First-principles data

compound  symmetry  theory  remark  formation energy by the RPA [eV per atom]  experimental value
Li7Sn2  P-3m1, No. 164  the RPA on formation and cohesion (on PBEsol's orbitals)  from white Sn  -0.42  Li7Sn2 (Cmmm): formation enthalpy = -366.3 kJ/mol (powder, 298 K)